First-principles data

HSE06 run on Ga3PAsSb [Cm], on the lattice of In3PAsSb finished: theoretical band gap = 0.0 eV
PBEsol run on rock-salt BP finished: theoretical band gap = 0.0 eV; vs experiment: BP (F-43m): band gap 2.0 eV (300 K)
LDA run on Ca2PdAu [Fm-3m] finished: theoretical band gap = 0.0 eV
HSE06 run on Zn2OSe [P3m1], at 1 GPa finished: theoretical band gap = 0.0 eV
r2SCAN+D3(BJ) run on Mo2O2Br7Cl [P1] finished: theoretical band gap = 0.8 eV
HSE06 run on ZrSi4C5 [I-4] finished: theoretical band gap = 2.6 eV
HSE06 run on TiVMoRu [F-43m], on the lattice of TiVMoCo finished: theoretical band gap = 0.0 eV
r2SCAN run on SrCa2Tl2As4 [C2/m] (remark: doubtful: the gap is so narrow that the bands may be crossed or inverted) finished: theoretical band gap = 0.1 eV
HSE06 run on Bi2Sb4O8Se [P-1] finished: theoretical band gap = 2.7 eV
r2SCAN run on Mg2YBiO6 [R3] finished: theoretical band gap = 2.4 eV
HSE06 run on Pt5In [P-62m], +1.6% biaxial strain in the (0001) plane, other dimensions held finished: theoretical band gap = 0.0 eV
LDA run on Hg3Ga3Te2SeI3 [P31m] finished: theoretical band gap = 0.7 eV